Hf4Y3N8 [C2/m] / DFT-r2SCAN / volume 13.6 Å³/atom
K2Hf3Pd9As3P4 [P-6] / r²SCAN+rVV10 / volume 16.9 Å³/atom
Co7GeN [F-43m] / DFT-r2SCAN / volume 10.4 Å³/atom
ordered Ba0.75Sr2.25BiBr3 [C2] / DFT-HSE06 / volume 41.6 Å³/atom
SiO2 [I4_1/amd] / DFT-r2SCAN / volume 20.1 Å³/atom; vs measured: SiO2 (P3221): volume 12.56 Å³/atom (diffraction)
MgY2NSe2F [P2_1/m] / r²SCAN+rVV10 / volume 19.0 Å³/atom
Ca2PdSnS6O24 [R3] / r²SCANh / volume 14.1 Å³/atom
Ba4ZnO5 [Imm2] / DFT-r2SCAN / volume 19.1 Å³/atom
CuMoO4 [C2/c] / r²SCAN+U / volume 18.0 Å³/atom; vs measured: CuMoO4 (P-1): volume 12.68 Å³/atom (diffraction)
CuSc15O40Se8 [P1] / DFT-r2SCAN / volume 13.3 Å³/atom
Nb2Pd2Be15 [R-3m] / r²SCAN+rVV10 / volume 9.8 Å³/atom
NbZrSr2Rb4O7N [Pc] / r²SCAN+rVV10 / volume 17.0 Å³/atom
ordered Mg0.5Cd0.5SnAs2 [I-4] / DFT-r2SCAN / volume 28.0 Å³/atom
AlRu2GeSi [P4/mmm] / DFT-r2SCAN / volume 14.4 Å³/atom
TaGaLaBaN3 [Cmcm] / DFT-r2SCAN / volume 18.6 Å³/atom
Al3AuCu2O6 [P-3m1] / DFT-r2SCAN / volume 10.3 Å³/atom
ordered Ga0.75Al0.25N [I-42m] / DFT-r2SCAN / volume 11.1 Å³/atom
ordered Rb0.5Li0.5InF3 [R3m] / r²SCAN+rVV10 / volume 14.4 Å³/atom
CdGe2O5 [Pbam] / DFT-r2SCAN / volume 10.7 Å³/atom
NaLa7Ni8O16(O2)8 [P-1] / r²SCAN+U / volume 13.0 Å³/atom
Au2Sr4KSi2Cl3 [R-3m] / r²SCAN+rVV10 / volume 27.1 Å³/atom
SrB5C2N3 [Cmcm] / DFT-r2SCAN / volume 12.8 Å³/atom
Al2GeSe4 [R-3m] / r²SCAN+rVV10 / volume 24.6 Å³/atom
GaNaGeSe4 [I-4] / r²SCAN+rVV10 / volume 26.5 Å³/atom
Ta2Zr4BeBr12 [P-1] / r²SCAN+rVV10 / volume 25.9 Å³/atom
TcZr3Y11NaO24 [P1] / DFT-r2SCAN / volume 14.4 Å³/atom
W3ZrCs2O12 [P4_332] / DFT-r2SCAN / volume 15.8 Å³/atom
TcHg6Ag16NaSi8O32 [C2] / DFT-r2SCAN / volume 14.2 Å³/atom
ZrTcN3 [Cmcm] / DFT-r2SCAN / volume 10.5 Å³/atom
Be2Ta3Si [Cmcm] / DFT-r2SCAN / volume 13.6 Å³/atom
Zr20Sb12N3Te [C2/m], no spin / DFT-r2SCAN / volume 20.7 Å³/atom
TaLaO4 [Cmc2_1] / DFT-r2SCAN / volume 13.7 Å³/atom; vs measured: volume 13.61 Å³/atom (diffraction)